A neutral tungsten-on-tellurium antisite defect (W_Te) (next to 2 Mo and 1 W) in Mo3 Se6 Te2 W1 (Pm, monoclinic) (24 atoms per supercell) was studied in HSE06 hybrid DFT, where its calculated largest spacing between adjacent energy levels near the Fermi level equals 0.449 eV and its calculated HOMO-LUMO gap equals 0.000 eV. Within PBE0, substitutional tin on the silicon site (Sn_Si) (site 2 of 7) in C2 Ge7 Si7 (P1, triclinic) (1 out of 14) is found to have a calculated largest spacing between adjacent energy levels near the Fermi level of 0.354 eV and a calculated HOMO-LUMO gap of 0.354 eV. Experiment gives Cu1 Se1 Tl1 (P4/nmm) a band gap of 0.56 eV (polycrystal, doped, Arrhenius fit of Hall carrier density). Within HSE06 hybrid DFT, a neutral vacant copper site (Va_Cu) in Cu1 Se1 Tl1 (P4/nmm, tetragonal) (24 atoms per supercell) is found to have a calculated largest spacing between adjacent energy levels near the Fermi level of 0.524 eV and a calculated HOMO-LUMO gap of 0.000 eV. As4 Ga5 Sb1 (I-4, tetragonal) was studied in HSE06 hybrid DFT, where its calculated largest spacing between adjacent energy levels near the Fermi level equals 1.113 eV and its calculated HOMO-LUMO gap equals 1.113 eV. Within r2SCAN+rVV10, substitutional phosphorus on the selenium site (P_Se) in Pd1 S2 Se1 Si1 (C2/m, monoclinic) (1 out of 6) is found to have a calculated largest spacing between adjacent energy levels near the Fermi level of 0.720 eV and a calculated HOMO-LUMO gap of 0.720 eV. Substitutional beryllium on the gallium site (Be_Ga) (6-fold site) in Ga2 Ge1 O5 (Pnnm, orthorhombic) (1 out of 8) was studied in HISS (remark: doubtful), where its calculated largest spacing between adjacent energy levels near the Fermi level equals 4.323 eV. In experiments on undoped CuGaSe2 (I-42d), the band gap is 1.63 eV. Within HSE06 hybrid DFT, substitutional cadmium on the copper site (Cd_Cu) in chalcopyrite CuGaSe2 (dopant: Cd, 10%) is found to have a calculated largest spacing between adjacent energy levels near the Fermi level of 1.162 eV and a calculated HOMO-LUMO gap of 0.000 eV. Ge2 Si1 Sn1 (P1, triclinic) was studied in HSE06 hybrid DFT, where its calculated largest spacing between adjacent energy levels near the Fermi level equals 0.667 eV and its calculated HOMO-LUMO gap equals 0.667 eV. Within BLYP, Br4 K1 Na1 Tl2 (P2/m, monoclinic) is found to have a calculated largest spacing between adjacent energy levels near the Fermi level of 3.118 eV and a calculated HOMO-LUMO gap of 3.118 eV. Substitutional antimony on the tellurium site (Sb_Te) in Fr1 Te1 (Pbam, orthorhombic) (1 out of 16) was studied in sX-LDA, where its calculated largest spacing between adjacent energy levels near the Fermi level equals 0.437 eV, its calculated HOMO-LUMO gap equals 0.437 eV, its net spin magnetic moment per cell equals 1 μ_B and its largest local spin magnetic moment μ_spin equals 0.503 μ_B. Within HSE06 hybrid DFT, substitutional scandium on the lanthanum site (Sc_La) in La1 O6 Sr2 Ta1 (P21/c, monoclinic) (1 out of 4) is found to have a calculated largest spacing between adjacent energy levels near the Fermi level of 5.082 eV and a calculated HOMO-LUMO gap of 5.082 eV. Within SCAN+rVV10, stannite-type Ag2ZnSnS4 is found to have a calculated largest spacing between adjacent energy levels near the Fermi level of 0.560 eV and a calculated HOMO-LUMO gap of 0.560 eV.